Q: What does HSE06 hybrid DFT give for Pd₂RbCs₃TeSe₃ (P1, #1)?
A: The calculated band gap is 1.71 eV.

Task: estimate the HSE06 hybrid DFT result for CsCl2 (I4/mmm) (-1.5% uniaxial strain along [100]).
Answer: calculated smallest direct gap 3.359 eV

Q: What does EAM (force field) give for Mo (uniaxially strained by -1.5% along [001])?
A: The volume is 15.5 Å³/atom.
Measurements on unstrained Mo (Im-3m) find a volume of 15.59 Å³/atom (diffraction).

Q: What does LAK give for Mg2Cd2Hg2TeS5 (C2) (+3% uniaxial strain along [010], other dimensions held)?
A: The calculated band gap is 1.22 eV.

Q: What does DFT (PBEsol) give for GaPdAg (P-6m2, #187)?
A: The bulk modulus is 136 GPa.

Task: estimate the TASK result for GaAcBaO₄ (I4mm, #107).
Answer: hole mass (harmonic mean over directions) 1.305 m_e

Q: What does PET-MAD-S 1.6 (machine-learned potential) give for ZnCaGe (P4/nmm, #129)?
A: The elastic constant C44 is 39.60 GPa, the Poisson's ratio (Hill average) is 0.239, the longitudinal speed of sound in a polycrystal is 4.675 km/s, the transverse speed of sound in a polycrystal is 2.738 km/s and the elastic Debye temperature is 328.1 K.

Q: What does HSE06 hybrid DFT give for BaCd2 (P6/mmm) (remark: doubtful: it relaxed to a cell whose proportions differ from the given one's by over 8%)?
A: The volume is 34.5 Å³/atom.

Task: estimate the PET-OMat-S (machine-learned potential) result for Au₂Ag₆Te₃Se (R3, #146).
Answer: shear modulus (Hill average) 6.98 GPa, Young's modulus (Hill average) 19.84 GPa, highest zone-centre vibration of the computed cell 193.5 cm⁻¹, energy of mixing from Ag3AuSe2 and Ag3AuTe2 in the R32 structure 0.829 meV/atom, Poisson's ratio (Hill average) 0.421 and longitudinal speed of sound in a polycrystal 2.494 km/s

Task: estimate the r2SCAN meta-GGA result for Cd₄HgSe₄Te (Imm2, #44) (at the lattice parameters of HgZn₄Se₄Te) (remark: without LO-TO splitting).
Answer: highest zone-center phonon frequency 247 cm-1

Q: What does r2SCAN+rVV10 give for CuSnGe (F-43m, #216) (remark: doubtful)?
A: The density of states within about 0.2 eV of the Fermi level is 0.482 states/eV per atom and the mean Fermi velocity is 10.16 10⁵ m/s.

Task: estimate the TPSSh result for AlGaAsSb (P3m1, #156) (external pressure of 2 GPa).
Answer: calculated band gap 1.03 eV

Q: What does DFT-LDA give for CdBeSi₂P₄ (I-4, #82)?
A: The mean electron effective mass is 0.33 m_e.

Q: What does SOGGA give for Al₇Co (Fm-3m, #225)?
A: The lowest optical phonon at the zone centre (negative if imaginary) is 95.74 cm⁻¹.

Task: estimate the r2SCAN+D3(BJ) result for Zn₂HgMgS₄ (I-42m, #121).
Answer: lowest optical phonon at the zone centre (negative if imaginary) 51.82 cm⁻¹, mean electronic relative permittivity 5.511, long-wavelength refractive index (mean over directions) 2.348 and birefringence (extraordinary less ordinary index) 0.018

Q: What does r2SCAN+SOC give for Au₂Ir (I4/mmm, #139)?
A: The net magnetic moment is 0.20 μB/atom.

Q: What does WC give for KRbTeSe (P3m1)?
A: The formation energy is -0.84 eV/atom.

Q: What does PET-OMat-S (machine-learned potential) give for SnAg₂BeTe₄ (I-42m, #121)?
A: The elastic constant C44 is 20.99 GPa, the highest zone-centre vibration of the computed cell is 432.5 cm⁻¹, the Poisson's ratio (Hill average) is 0.331, the longitudinal speed of sound in a polycrystal is 3.296 km/s, the transverse speed of sound in a polycrystal is 1.656 km/s and the elastic Debye temperature is 176.0 K.

Q: What does r2SCAN meta-GGA give for Cr₇Ge (Pm-3, #200)?
A: The bulk modulus is 258 GPa.

Task: estimate the PET-OMAD-S (machine-learned potential) result for Co2PtNiAlSi (I212121) (-1.5% biaxial strain in the (100) plane, other dimensions held).
Answer: energy relative to the unstrained cell 7.796 meV/atom and mean in-plane stress, positive in tension -6.514 GPa

Q: What does HSE06+BSE give for CN (Pnnm) (-0.5% biaxial strain in the (010) plane)?
A: The refractive index at 589 nm with excitons is 2.298.
Measurements on CN (Pbca) find a refractive index of 1.462 (film, at 670 nm, 100 K, two-laser interferometry).

Task: estimate the HSEsol result for Ge₅Si₂C (Cmm2, #35).
Answer: volume 18.4 Å³/atom

Task: estimate the r2SCAN meta-GGA result for SnPb₄STe₄ (R-3m, #166) (under biaxial strain of -1% in the (10-10) plane).
Answer: energy relative to the unstrained cell 1.565 meV/atom and mean in-plane stress, positive in tension -0.774 GPa

Q: What does r2SCAN meta-GGA give for MgCa₂S₃ (Cc, #9) (at the lattice parameters of Ca₂MgSe₃)?
A: The static dielectric constant is 7.3.

Task: estimate the PET-OMat-S (machine-learned potential) result for IrRhSn4 (P4/mmm).
Answer: volume 22.1 Å³/atom

Q: What does DFT (PBEsol) give for NiCo₃Fe₈ (C2/m, #12) (remark: doubtful: the cell and its end members may not have kept one structure)?
A: The energy of mixing from Fe2Co and Fe2Ni in the I4/mmm structure is 3.272 meV/atom.

Q: What does DFT-LDA give for ZnHgCa₂Te₄ (R3m, #160)?
A: The mean electron effective mass is 0.09 m_e.

Q: What does WC give for La2LuY3Bi6 (C2/m)?
A: The volume is 31.8 Å³/atom.

Q: What does HSE06 hybrid DFT give for Ti₂Ta₂CN₃ (P3m1, #156)?
A: The net magnetic moment is 0.16 μB/atom.

Task: estimate the MACE-MPA-0 (machine-learned potential) result for Co4Al3Sn (P4/mmm).
Answer: lowest optical phonon at the zone centre (negative if imaginary) 95.37 cm⁻¹

Task: estimate the r2SCAN meta-GGA result for GaAlBP3 (Imm2).
Answer: lowest optical phonon at the zone centre (negative if imaginary) 118.0 cm⁻¹

Task: estimate the optPBE-vdW result for SnCd₃Se₄ (I-42m, #121) (remark: without LO-TO splitting).
Answer: highest zone-center phonon frequency 164 cm-1